Computed values

Compound  Space group  System  Functional  Result  experimental value
MgAuZn  Pnma, #62  -  a learned potential, on slabs that it relaxed and DFT didn't  area-weighted surface energy of the Wulff shape (MLIP-relaxed slabs, no DFT relaxation) 1.13 J/m2; percentage area of the dominant form in the equilibrium habit, from slabs optimised with a machine-learned interatomic potential and not DFT 22 %; flatness of the equilibrium crystal shape from slabs relaxed with a machine-learning potential rather than DFT 1.131; equilibrium crystal shape (ECS) elongation from MLFF-relaxed slabs without DFT relaxation 1.02; Wulff shape sphericity (MLIP-relaxed slabs, no DFT relaxation) 0.97  -
Tl3AgTe2  P21/c, #14  -  r2SCAN+rVV10  volume per atom 30.6 Å³ per atom  volume 30.15 Å³/atom (diffraction)
Zr3NbC4  R-3m, #166  temperature: 1600  PET-MAD, by classical dynamics at 300 K  linear expansion coefficient α at room temperature from uMLIP molecular dynamics 8.0 ppm/K  -
NiCuSb2  P-3m1, #164  (01-11)-oriented surface, non-spin-polarized  r2SCAN  WF 4.55 eV  -